[PBEsol] NbCo2Al in P4/mmm: direction-averaged ρλ = 8.151 10⁻¹⁶ Ω m², ab-plane ρ × λ = 8.040 10⁻¹⁶ Ω m², (ρλ)_c = 8.383 10⁻¹⁶ Ω m², VRH Poisson's ratio = 0.295, longitudinal acoustic velocity (polycrystalline average) = 6.577 km s⁻¹, polycrystalline transverse sound velocity = 3.545 km s⁻¹
[r2SCAN] hexagonal close-packed Lu: direction-averaged ρλ = 10.10 10⁻¹⁶ Ω m², ab-plane ρ × λ = 15.40 10⁻¹⁶ Ω m², (ρλ)_c = 5.984 10⁻¹⁶ Ω m², VRH Poisson's ratio = 0.235, longitudinal acoustic velocity (polycrystalline average) = 2.942 km s⁻¹, polycrystalline transverse sound velocity = 1.731 km s⁻¹ [expt.: Poisson's ratio = 0.261 (polycrystal, 295 K), longitudinal speed of sound = 2.765 km/s (293 K), transverse speed of sound = 1.574 km/s (293 K)]
[PBEsol] HfZrCSi in P4/mmm: direction-averaged ρλ = 31.80 10⁻¹⁶ Ω m², ab-plane ρ × λ = 28.66 10⁻¹⁶ Ω m², (ρλ)_c = 40.74 10⁻¹⁶ Ω m², VRH Poisson's ratio = 0.253, longitudinal acoustic velocity (polycrystalline average) = 5.920 km s⁻¹, polycrystalline transverse sound velocity = 3.405 km s⁻¹
[PBEsol] Ti2AgAl in I4/mmm, at the lattice parameters of Ti2CuAl: direction-averaged ρλ = 7.221 10⁻¹⁶ Ω m², ab-plane ρ × λ = 6.245 10⁻¹⁶ Ω m², (ρλ)_c = 10.51 10⁻¹⁶ Ω m²
[r2SCAN] NbMoCN in P3m1: direction-averaged ρλ = 21.40 10⁻¹⁶ Ω m², ab-plane ρ × λ = 20.93 10⁻¹⁶ Ω m², (ρλ)_c = 22.42 10⁻¹⁶ Ω m², VRH Poisson's ratio = 0.249, longitudinal acoustic velocity (polycrystalline average) = 8.443 km s⁻¹, polycrystalline transverse sound velocity = 4.878 km s⁻¹
[PBEsol] CuAl in Pmmn (remark: doubtful): direction-averaged ρλ = 10.75 10⁻¹⁶ Ω m²
[PBEsol] TiTaIr2 in P4/mmm: direction-averaged ρλ = 10.18 10⁻¹⁶ Ω m², ab-plane ρ × λ = 8.616 10⁻¹⁶ Ω m², (ρλ)_c = 15.95 10⁻¹⁶ Ω m², VRH Poisson's ratio = 0.326, longitudinal acoustic velocity (polycrystalline average) = 4.995 km s⁻¹, polycrystalline transverse sound velocity = 2.539 km s⁻¹
[r2SCAN] TiNbN2 in P-6m2: direction-averaged ρλ = 12.87 10⁻¹⁶ Ω m², ab-plane ρ × λ = 10.41 10⁻¹⁶ Ω m², (ρλ)_c = 24.38 10⁻¹⁶ Ω m², VRH Poisson's ratio = 0.247, longitudinal acoustic velocity (polycrystalline average) = 8.924 km s⁻¹, polycrystalline transverse sound velocity = 5.175 km s⁻¹
[PBEsol] Zr2CP in P-3m1: direction-averaged ρλ = 13.37 10⁻¹⁶ Ω m², ab-plane ρ × λ = 12.45 10⁻¹⁶ Ω m², (ρλ)_c = 15.70 10⁻¹⁶ Ω m², VRH Poisson's ratio = 0.326, longitudinal acoustic velocity (polycrystalline average) = 6.621 km s⁻¹, polycrystalline transverse sound velocity = 3.362 km s⁻¹
[PBEsol] TaRhCoAl in P4mm: direction-averaged ρλ = 9.037 10⁻¹⁶ Ω m², ab-plane ρ × λ = 8.952 10⁻¹⁶ Ω m², (ρλ)_c = 9.210 10⁻¹⁶ Ω m², VRH Poisson's ratio = 0.300, longitudinal acoustic velocity (polycrystalline average) = 5.644 km s⁻¹, polycrystalline transverse sound velocity = 3.018 km s⁻¹
[PBEsol] ZrWC in P3m1: direction-averaged ρλ = 31.23 10⁻¹⁶ Ω m², ab-plane ρ × λ = 31.20 10⁻¹⁶ Ω m², (ρλ)_c = 31.29 10⁻¹⁶ Ω m², VRH Poisson's ratio = 0.366, longitudinal acoustic velocity (polycrystalline average) = 5.342 km s⁻¹, polycrystalline transverse sound velocity = 2.454 km s⁻¹
[r2SCAN] D022 TiAl3: direction-averaged ρλ = 14.38 10⁻¹⁶ Ω m², ab-plane ρ × λ = 14.04 10⁻¹⁶ Ω m², (ρλ)_c = 15.11 10⁻¹⁶ Ω m², VRH Poisson's ratio = 0.172, longitudinal acoustic velocity (polycrystalline average) = 8.459 km s⁻¹, polycrystalline transverse sound velocity = 5.324 km s⁻¹ [expt.: Poisson's ratio = 0.16 (single crystal)]